First-principles data

| Crystal | Space group | experimental value | Theory | Result |
|---|---|---|---|---|
| MgInAlTe4 | I-4 | - | r2SCAN | density 4.607 g/cm³; mean distance to the nearest neighbour 2.685 Å; lattice constant a 6.368 Å; lattice constant c 12.03 Å; mean distance from the Mg site to its 4 nearest neighbours 2.810 Å |
| AuPd2 | C2/c | - | r2SCAN | density 14.32 g/cm³; mean distance to the nearest neighbour 2.774 Å; lattice constant a 8.350 Å; lattice constant b 4.873 Å; lattice constant c 5.460 Å; β of the conventional cell 121.2 ° |
| InBrI2 | P-1 | - | HSE06+D3 | density 4.143 g/cm³; mean distance to the nearest neighbour 2.633 Å; lattice constant a 7.603 Å; lattice constant b 7.516 Å; lattice constant c 7.811 Å; mean distance from the In site to its 4 nearest neighbours 2.717 Å |
| AgAlSeS | I212121 | - | r2SCAN | density 4.484 g/cm³; mean distance to the nearest neighbour 2.370 Å; lattice constant a 5.757 Å; lattice constant b 5.953 Å; lattice constant c 10.63 Å; mean distance from Se to its 4 nearest neighbours 2.528 Å |
| BaCu2Si | Pmmn | - | r2SCAN | density 5.751 g/cm³; mean distance to the nearest neighbour 2.613 Å; lattice constant a 4.195 Å; lattice constant b 6.622 Å; lattice constant c 6.080 Å; mean distance from the Cu site to its 6 nearest neighbours 2.456 Å |
| CuPdSi2 | P4/mmm | - | r2SCAN | density 7.028 g/cm³; mean distance to the nearest neighbour 2.662 Å; lattice constant a 3.772 Å; lattice constant c 3.756 Å; mean distance from the Si site to its 8 nearest neighbours 2.662 Å |
| AgCu4Sr | R3m | - | r2SCAN | density 7.306 g/cm³; mean distance to the nearest neighbour 2.616 Å; lattice constant a 4.984 Å; lattice constant c 14.25 Å; mean distance from Ag to its 6 nearest neighbours 2.778 Å; mean distance from Cu to its 6 nearest neighbours 2.581 Å |
| BaAuAs | P63/mmc | a = 4.535, c = 9.027 Å (diffraction) | PBEsol | density 8.495 g/cm³; mean distance to the nearest neighbour 2.893 Å; lattice constant a 4.529 Å; lattice constant c 9.005 Å; mean distance from the Ba site to its 12 nearest neighbours 3.451 Å |